First-principles data

Within PBEsol, Fe2CoPd in Cmmm (biaxial ε∥ = +1.5%, (001) plane) is found to have an electronic DOS in a window of about ±0.2 eV centered on the Fermi energy of 0.741 states/eV per atom, a spin polarisation near the Fermi level of -59.10 %, a maximum spin magnetic moment on a single atom of 2.824 Bohr magnetons and an average in-plane stress (tensile positive) of 4.678 GPa.

Au5Zn in P-62m was studied in HSE06, where its electronic DOS in a window of about ±0.2 eV centered on the Fermi energy equals 0.226 states/eV per atom.

Within LDA, Mo2CoB2 in Immm is found to have an electronic DOS in a window of about ±0.2 eV centered on the Fermi energy of 0.538 states/eV per atom.

Co4InSn2Sb in I4/mmm (cell parameters taken from Ag4InSn2Sb) was studied in r2SCAN, where its electronic DOS in a window of about ±0.2 eV centered on the Fermi energy equals 1.007 states/eV per atom, its spin polarisation near the Fermi level equals -44.23 % and its maximum spin magnetic moment on a single atom equals 1.935 Bohr magnetons.

EuNi2Ga in P6_3/mmc was studied in HISS, where its electronic DOS in a window of about ±0.2 eV centered on the Fermi energy equals 0.417 states/eV per atom, its spin polarisation near the Fermi level equals 6.75 % and its maximum spin magnetic moment on a single atom equals 6.952 Bohr magnetons.

In7Te in Fm-3m (+1.6% uniaxial strain along [111], other dimensions held) was studied in r2SCAN (remark: doubtful: the k-mesh, or the interpolation on it, may be too coarse), where its electronic DOS in a window of about ±0.2 eV centered on the Fermi energy equals 0.353 states/eV per atom.

IrPtNi3Al5 in P4mm (+2.4% biaxial strain in (001), no Poisson relaxation) was studied in TASK, where its electronic DOS in a window of about ±0.2 eV centered on the Fermi energy equals 0.314 states/eV per atom.

L12 Fe3Ge (up-up-down magnetic order) was studied in PBEsol (remark: doubtful), where its electronic DOS in a window of about ±0.2 eV centered on the Fermi energy equals 1.670 states/eV per atom and its energy referenced to the calculation started from parallel spins equals 193.6 meV per Fe atom.

Within HSE06, Ir7Ga in Fm-3m is found to have an electronic DOS in a window of about ±0.2 eV centered on the Fermi energy of 0.664 states/eV per atom.

Within r²SCAN+rVV10, CoPt in Pnma is found to have an electronic DOS in a window of about ±0.2 eV centered on the Fermi energy of 0.624 states/eV per atom, a spin polarisation near the Fermi level of -57.62 % and a maximum spin magnetic moment on a single atom of 2.149 Bohr magnetons. In the lab, CoPt (P4/mmm) shows an ordered moment of 1.7 μB (powder, for Co, neutron diffraction).

ordered SnSe0.5Te0.5 in P2_1/m (cell parameters taken from Ge2SeTe) was studied in rev-vdW-DF2, where its electronic DOS in a window of about ±0.2 eV centered on the Fermi energy equals 0.189 states/eV per atom.

Sr2NiCu in P63/mmc was studied in vdW-DF2, where its electronic DOS in a window of about ±0.2 eV centered on the Fermi energy equals 0.784 states/eV per atom.

Within LAK, ordered IrGa0.2Al0.8 in P4/mmm is found to have an electronic DOS in a window of about ±0.2 eV centered on the Fermi energy of 0.274 states/eV per atom.

Within HSE06, ZrNiGe in P4/nmm is found to have an electronic DOS in a window of about ±0.2 eV centered on the Fermi energy of 0.271 states/eV per atom.

MnPd2PtNi4 in P4/mmm was studied in OFR2, where its electronic DOS in a window of about ±0.2 eV centered on the Fermi energy equals 1.231 states/eV per atom, its spin polarisation near the Fermi level equals -54.12 % and its maximum spin magnetic moment on a single atom equals 3.693 Bohr magnetons.

MoW2Ge in Ama2 (on the lattice of MoCr2Ge) was studied in PBEsol, where its electronic DOS in a window of about ±0.2 eV centered on the Fermi energy equals 0.383 states/eV per atom.

Within TM, epsilon-tantalum(III) nitride in P-62m (remark: doubtful: the average over energy may be far from the value at the Fermi level itself, and can even change the other way) is found to have an electronic DOS in a window of about ±0.2 eV centered on the Fermi energy of 0.095 states/eV per atom.

Within rMS-RPBEl, LaIrPd in Imma (biaxial ε∥ = +4.5%, (001) plane) is found to have an electronic DOS in a window of about ±0.2 eV centered on the Fermi energy of 0.615 states/eV per atom.

Within LDA, TiIr2Ga in I4/mmm (uniaxial strain ∥ [001]: -1%) is found to have an electronic DOS in a window of about ±0.2 eV centered on the Fermi energy of 0.254 states/eV per atom and a Fermi-surface average of vF of 7.086 10⁵ m/s.

Within PBEsol, V3Mo3Ge2 in Pmm2 (on the lattice of V3Cr3Ge2) is found to have an electronic DOS in a window of about ±0.2 eV centered on the Fermi energy of 0.350 states/eV per atom.

In2Te in P6_3/mmc was studied in SCAN, where its electronic DOS in a window of about ±0.2 eV centered on the Fermi energy equals 0.245 states/eV per atom.

Within LAK, Co7Sn in Fm-3m (uniaxial strain ∥ [110]: +0.8%) is found to have an electronic DOS in a window of about ±0.2 eV centered on the Fermi energy of 0.740 states/eV per atom, a spin polarisation near the Fermi level of -60.94 % and a maximum spin magnetic moment on a single atom of 1.968 Bohr magnetons.

Y2PdAu3Ga4 in P-4m2 was studied in AM05, where its electronic DOS in a window of about ±0.2 eV centered on the Fermi energy equals 0.473 states/eV per atom.

Within PBEsol, Cu2GeSTe2 in Imm2 (under +0.75% shear between [100] and [010]) is found to have an electronic DOS in a window of about ±0.2 eV centered on the Fermi energy of 0.262 states/eV per atom, an energy relative to the unstrained structure of 0.075 meV per atom and a tangential stress of 0.136 GPa.